YTi7Si8O28 (P1) was studied in r2SCAN+U, where its atomic volume equals 11.2 Å³/atom. Within r2SCAN, the ScZrAu4 (112) surface (P4/mmm) is found to have a WF of 3.70 eV. Within r2SCAN, the HgCd4Te5 (11-23) surface (R3m) is found to have a specific surface energy of 0.29 J/m². K3Ca2TaO6 (C2/m) was studied in r2SCAN+U, scaled to measurement, where its r²SCAN+U emission energy E_em of Mn²⁺ equals 1.91 eV. monoclinic TaTe2 (C2/m) was studied in r2SCAN+rVV10, where its exfoliation energy (E_exf) equals 26.6 meV Å⁻² and its exfoliation energy excluding the vdW contribution equals 8.82 meV Å⁻². As measured, SrCO3 (Pnma) has a formation enthalpy of -1220.1 kJ/mol, or -2.5291 eV/atom (298 K). strontianite (SrCO3) (Pnma) (non-spin-polarized) was studied in r2SCAN, where its ΔH_f equals -2.46 eV per atom. Experimentally, Pt2Ga (Pmma) has a volume of 14.67 Å³/atom (diffraction). Within r2SCAN, Pt2Ga (Pmma) is found to have an atomic volume of 14.9 Å³/atom. Within r2SCAN, the (105) surface of Cu2Au3 (I4/mmm) is found to have a WF of 5.01 eV. Zn4Fe4Rh3SiO16 (P-1) was studied in HSE06, where its theoretical energy band gap equals 1.10 eV. Interstitial iron in TiS2 (R-3m) was studied in the study of a defect (r2SCAN+rVV10, against HSE06's band edges), where its ΔE_f of the defect at midgap under optimal growth conditions for its formation equals 0.71 eV and its interstitial E_f at E_F = E_g/2 (elemental chemical potential) equals -0.60 eV. La3MgBi5 (P63/mcm) was studied in r2SCAN+rVV10, where its degree of elongation of the equilibrium particle shape equals 1.13, its degree of flatness of the equilibrium particle shape equals 1, its Wulff area ratio A_{hkl}/A_total for the dominant form equals 51 %, its surface energy weighted by Wulff facet area fractions equals 0.70 J/m², its ΔE_f (5 nm particle) equals -0.729 eV per atom and its sphericity Ψ of the equilibrium particle shape equals 0.94. the LiMgPdAl (331) surface (F-43m) was studied in r2SCAN, where its specific surface energy equals 1.14 J/m². Within r2SCAN+D4, the Li2TeCl6 (0001) surface (P-31m) is found to have a valence band maximum below the vacuum level of 7.48 eV. the Hf3SnN (010) surface (Cmcm) was studied in r2SCAN, where its specific surface energy equals 1.66 J/m². orthorhombic CaSnO3 was studied in r2SCAN+U (on a learned potential's structures, which DFT didn't relax again where its forces were small, with any size correction from that potential's own relaxations), where its 3D O vacancy migration barrier equals 0.82 eV. W7Mo24Cr (Fm-3m) was studied in r2SCAN, where its magnetic moment equals 0.00 μB/atom. Within r2SCAN, Mn3Pt12In (P4/mmm) is found to have a degree of elongation of the equilibrium particle shape of 1, a degree of flatness of the equilibrium particle shape of 1.16, a surface energy weighted by Wulff facet area fractions of 1.72 J/m², a ΔE_f (5 nm particle) of -0.277 eV per atom and a sphericity Ψ of the equilibrium particle shape of 0.92. Within r2SCAN+rVV10, the DyCoB (001) surface (P4/nmm) (non-spin-polarized) is found to have a specific surface energy of 1.02 J/m². Within r2SCAN, Li3GaF6 (R3) is found to have a bulk modulus B of 67 GPa. the LiCu8Al27As18Se18 (001) surface (P-4m2) was studied in r2SCAN, where its specific surface energy equals 0.52 J/m². Within r2SCAN, against HSE06's band edges, zinc substituting for aluminum in YAl3N4 (Cm) is found to have a donor CTL below the CB minimum of 3.36 eV, an energy of the defect's acceptor level (E_VBM = 0) of 0.98 eV and a deepest defect energy level (above the VBM or below the CBM, whichever is closer) of 0.98 eV. Within r2SCAN, Ca2In2O5 (Ima2) is found to have an electronic part of the relative permittivity at the r²SCAN level of 3.91. Within B3LYP, Zn8In7GaP8S8 (R3m) is found to have a magnetic moment of 0.00 μB/atom. Within r2SCAN, Ba8Au5 (C2/m) is found to have a ρ of 6.47 g cm⁻³, a decomposition energy (negative if stable) of 11 meV/atom, a crystal binding energy relative to isolated atoms of 3.19 eV per atom and a DOS at the Fermi level of 0.88 per eV per atom. Interstitial Al in Sr4Sn4O11 (P1) was studied in the study of a defect (r2SCAN, against HSE06's band edges), where its ΔE_f of the defect at midgap under optimal growth conditions for its formation equals 4.35 eV and its interstitial E_f at E_F = E_g/2 (elemental chemical potential) equals 0.47 eV. FeSi-type RhSn (non-spin-polarized) was studied in r2SCAN+rVV10, where its ΔH_f equals -0.49 eV per atom. C5N4 (R3c) was studied in r2SCAN+rVV10, where its ρ equals 1.55 g cm⁻³, its decomposition energy (negative if stable) equals 760 meV/atom and its crystal binding energy relative to isolated atoms equals 5.68 eV per atom. Within r2SCAN, against HSE06's band edges, interstitial H in CaGeO3 perovskite (Pnma) is found to have a defect formation energy of interstitial hydrogen in the +1 charge state for E_F at the top of the valence band of -1.36 eV. Within r2SCAN, the ScPtAl (101) surface (Pnma) is found to have a WF of 3.65 eV. Within r2SCAN, Sc2InS (P63/mmc) (face: (0 0 1)) is found to have a (001) surface energy (lowest-energy termination) of 1.25 J/m² and a work function Φ of the (001) surface (lowest-energy termination) of 4.06 eV. Within PBEsol, the Sc8Ti9WB36 (10-11) surface (R-3m) is found to have a specific surface energy of 3.74 J/m². Within r2SCAN, the HfRu3Ga2 (01-12) surface (P-3m1) is found to have a specific surface energy of 2.18 J/m².